Simulation summary

the tetragonal CaO4Rb2Sn (100) surface (I-4) was studied in r²SCAN (remark: on (100), next to Ca, O and Rb), where its r2SCAN H2(g) dissociative chemisorption barrier equals 0.27 eV, its DFT-r2SCAN reaction barrier for H2 dissociation from the adsorbed molecular precursor equals 0.38 eV, its r2SCAN TS energy for H2 dissociation relative to the gas-phase molecule and clean surface equals 0.27 eV and its DFT-r2SCAN energy of side-by-side H2 dissociation products equals -0.25 eV.

Within r²SCAN, tetragonal CaLi4Mg4 (I4/mmm) is found to have an E_f of -0.02 eV/atom.

Within HSE, triclinic Ba5F21Mo4O9Ta (P1) is found to have a calculated electronic band gap of 5.00 eV.

Within r²SCAN, cubic ordered Sc3In0.5Ga0.5 (Fm-3m) is found to have a magnetic moment per atom of 0.48 μB per atom.

Within r²SCAN, RhGe (Pnma) is found to have an average volume per atom of 15.1 A^3/atom. Measurements on RhGe (Pnma) find a volume of 15.01 Å³/atom (diffraction).

Within HSE, monoclinic ordered Sr0.5Ca0.5Mg2N2 (P21/m) is found to have a calculated minimum direct band gap of 3.07 eV, a calculated SOC-corrected band gap of 3.06 eV, a crystal density of 3.44 g/cm3 and an energy above the convex hull of competing phases of 67 meV atom⁻¹.

monoclinic HgK2Se2 (C2/m) was studied in r²SCAN+rVV10, where its elastic shear modulus equals 5 GPa and its modulus of elasticity in tension equals 15 GPa.

trigonal C9GeSi8 (P3m1) was studied in HSE06+D3, where its crystal density equals 3.66 g/cm3.

Within HSE06+D3, BiSbSe2S (Pnma) is found to have an E_f of -0.35 eV/atom.

Within r²SCAN+rVV10, 3R-MoS2 (R3m) is found to have an elastic shear modulus of 39 GPa and a modulus of elasticity in tension of 96 GPa. When MoS2 (phase not stated) is measured, the Young's modulus is 270 GPa (single and few-layer).

Within r²SCAN+U, Mg24Zn4CrV3O32 (C2/m) is found to have an average volume per atom of 9.5 A^3/atom.

Within r²SCAN, the (10-17) surface of Zr3Pt2N2 (R-3m) is found to have a specific surface energy of 1.28 J m⁻².

Within HSE, rhombohedral NaNbO3 (R3c) is found to have a calculated minimum direct band gap of 4.32 eV. In experiments on NaNbO3 (Pbcm), the smallest direct gap is 4.45 eV (295 K, spectroscopic ellipsometry).

Within r²SCANh, tetragonal PbS (P4/ncc) is found to have a calculated minimum direct band gap of 2.02 eV, a crystal density of 7.23 g/cm3 and an energy above the convex hull of competing phases of 28 meV atom⁻¹. In experiments on PbS (cubic, Fm-3m), the density is 7500 kg/m³ (299 K). In experiments on PbS (rocksalt, Fm-3m), the smallest direct gap is 0.41 eV (300 K).

Within r²SCAN, the orthorhombic AgO6Ta2 (100) surface (Pbcn) (on: anion) is found to have a H adsorption energy at an anion site of -2.24 eV.

NaSbO2(OH)2 (C2/c) was studied in r²SCAN+rVV10, where its crystal density equals 4.07 g/cm3, its energy above the convex hull of competing phases equals 9 meV atom⁻¹ and its cohesive energy equals 4.04 eV/atom.

Within GW (G0W0 from r²SCAN), hexagonal ordered GaTe0.5Se0.5 (P63mc) (start: r²SCAN) is found to have a calculated electronic band gap of 1.53 eV. In experiments on GaTe0.5Se0.5 (alloy, monoclinic, C2/m), the band gap is 1.8 eV (nanostructure, photoluminescence).

Within r²SCAN+rVV10, orthorhombic BInMgO4 (Pnma) is found to have a calculated electronic band gap of 3.34 eV.

triclinic ordered Ga0.5Al0.5AsO4 (P-1) was studied in r²SCAN's bands and phonons, by Fröhlich's formula, where its Fröhlich parameter max(αe, αh) with r²SCAN phonons equals 4.5.

Within r²SCAN, the tetragonal Ag2Sc3Zn2 (107) surface (I4/mmm) is found to have an electron work function of 3.86 eV.

Within r²SCAN, L21 AlHfPd2 is found to have a crystal density of 10.67 g/cm3, an energy above the convex hull of competing phases of -2 meV atom⁻¹, a cohesive energy of 5.37 eV/atom and a N(EF) of 0.55 per eV per atom.

tetragonal F4O2Rb2Te (I4/mmm) was studied in r²SCAN+rVV10, where its crystal density equals 4.20 g/cm3, its energy above the convex hull of competing phases equals 18 meV atom⁻¹ and its cohesive energy equals 3.77 eV/atom.

Within r²SCAN, tetragonal O6Sn2Ti (P42/mnm) is found to have a crystal density of 6.10 g/cm3, an energy above the convex hull of competing phases of 33 meV atom⁻¹ and a cohesive energy of 5.46 eV/atom.

Within r²SCAN, the triclinic B2Fe3Pt (101) surface (P-1) is found to have an adsorption energy E_ads of O at the r2SCAN level of -0.77 eV.